Computed values

* In4SbP3 [P-43m], +2.4% biaxial strain in the (001) plane, other dimensions held: DFT (LDA) lowest ω_opt(Γ) (< 0 if imaginary) 57.59 cm-1
* Pb2Ni3S2 [R-3m, No. 166], -2% (0001) biaxial strain: DFT (r2SCAN) out-of-plane strain ε⊥ for the (0001) orientation 2.135 %
* TiLu4O4Se4 [C2/m, No. 12]: MACE-MPA-0 (machine-learned potential) bulk modulus 80 GPa
* Nb2MgO6 [P42/mnm, No. 136]: MACE-MPA-0 (machine-learned potential) total-energy difference E − E(ordered P-421m) 1.481 meV/atom
* ZrHf2GeO8 [Amm2, No. 38]: DFT-PBE (remark: doubtful: it includes the strain energy of another functional's geometry) formation energy -2.89 eV per atom
* CoFeB [Ima2, No. 46]: DFT (LDA) degree of spin polarisation around EF -29.33 %, maximum local spin moment 1.733 μ_B
* BiCsO3 [Pm-3m, No. 221]: BLYP (remark: doubtful) N(E) within ~0.2 eV of EF 0.961 states/eV per atom
* HgCdSSe [P3m1, No. 156], uniaxial [0001] strain of -0.8%: PBEsol+D3 lowest ω_opt(Γ) (< 0 if imaginary) 29.01 cm-1
* In2Ga3P5 [R3m]: DFT (LDA) cell volume per atom 22.0 Å3/atom
* R8 Ge [R-3]: DFT-PBEsol cell volume per atom 20.6 Å3/atom [experiment: Ge (Fd-3m): volume 22.64 Å³/atom (298 K, diffraction)]
* Bi2TeSe [P3m1, No. 156]: r2SCAN0 (remark: doubtful: the step to a band edge, which was taken from another method's bands, may not hold here) calculated minimum direct band gap 0.834 eV
* AuLa2Ge3Si3 [Amm2, No. 38]: DFT-PBE cell volume per atom 22.2 Å3/atom
* Sc2ZnGeO6 [P-6m2, No. 187]: DFT (r2SCAN) formation energy -2.68 eV per atom
* zinc-blende InP [F-43m], +2.4% biaxial strain in the (110) plane: PET-MAD-S 1.6 (machine-learned potential) cell volume per atom 26.5 Å3/atom [experiment: unstrained InP (F-43m): volume 25.41 Å³/atom (diffraction)]
* Pd3PtGe2Si2 [Pm, No. 6], shear strain of +1.12% between the [100] and [010] directions: PET-MAD-S 1.6 (machine-learned potential) strain energy per atom 0.421 meV/atom, shearing stress 0.791 GPa
* 4H-SiC, +1% (10-10) biaxial strain, out-of-plane dimension fixed: DFT-PBEsol low-frequency dielectric constant 10.7 [experiment: unstrained SiC (4H, P63mc): static permittivity 9.7 (300 K)]
* As2Se3, 2D form, biaxial strain ε∥ = +2.4%: DFT (r2SCAN) (remark: doubtful: it relaxed to a cell whose proportions differ from the given one's by over 8%) conduction band minimum below the vacuum level 3.65 eV
* NbHf2O6 [P-3m1, No. 164], uniaxial [0001] strain of -1.2%: DFT-PBE cell volume per atom 10.7 Å3/atom
* Zn2FePd [P4/mmm, No. 123], in the unit cell of PdPtZn2: DFT-PBE average nearest-neighbour interatomic distance 2.655 Å, ⟨d⟩ from the Fe site to its 14 NNs 2.829 Å
* GaInTe2, 2D form: HSE06@PBE (remark: doubtful) IP 5.75 eV
* rock-salt ScN [Fm-3m]: PET-MAD-S 1.6 (machine-learned potential) G_VRH 171.0 GPa, Hill-averaged Young's modulus 400.3 GPa, elastic stiffness coefficient c11 425.1 GPa, elastic stiffness coefficient c12 91.19 GPa, elastic stiffness coefficient c44 173.8 GPa, Hill-averaged Poisson ratio 0.171
* tetragonal TiBaO3 [P4mm, No. 99], +1.6% (100) biaxial strain: DFT-PBEsol lowest ω_opt(Γ) (< 0 if imaginary) -191.3 cm-1
* MnNdO3 [Pm-3m, No. 221]: DFT-PBEsol (remark: not the ground state) cell volume per atom 10.9 Å3/atom [experiment: MnNdO3 (Pnma): volume 11.90 Å³/atom (diffraction)]
* Al3NiRu2 [Cmmm, No. 65], +1.5% (001) biaxial strain: DFT-PBEsol (remark: doubtful: the average over energy may be far from the value at the Fermi level itself, and can even change the other way) N(E) within ~0.2 eV of EF 0.294 states/eV per atom
* Ni2Pt3IrFe2 [Pmmm, No. 47]: rVV10 net magnetic moment μ 1.15 μB per atom
* MoTiC [P3m1, No. 156], uniaxial [0001] strain of +0.5%: DFT-PBEsol lattice parameter a 2.984 Å, cell parameter along the c axis 4.801 Å, mass per unit volume 6.988 g/cm3, average nearest-neighbour interatomic distance 2.102 Å, minimum distance from Ti to its nearest neighbors 2.098 Å, maximum distance from Ti to its first-shell neighbors 2.098 Å
* Cd4SeSTe2 [Pm]: LAK (remark: doubtful: it includes the strain energy of another functional's geometry) formation energy -0.70 eV per atom
* Cr2Tl [I4/mmm], +1.5% uniaxial strain along [001]: DFT-PBEsol strain averaged over the two transverse directions -0.550 %
* Ti2TaS4Se2 [P-3m1, No. 164]: DFT (LDA) (remark: doubtful: it includes the strain energy of another functional's geometry) formation energy -1.27 eV per atom
* MgHg3S4 [Amm2]: PBE0@PBE calculated minimum direct band gap 1.715 eV
* cubic SnBaO3 [Pm-3m, No. 221], +1% [001] uniaxial strain, lateral dimensions fixed: DFT-PBEsol electron band mass 0.15 m₀ [experiment: SnBaO3 (Pm-3m): electron mass 0.4 m_e (film, 298 K, La-doped, epitaxial on (001) SrTiO3, from thermopower vs carrier density)]
* argutite (GeO2), uniaxial [001] strain of -3%: HSE06@PBE calculated minimum direct band gap 3.545 eV [experiment: unstrained GeO2 (rutile, P42/mnm): optical gap 5.35 eV (direct-allowed transition)]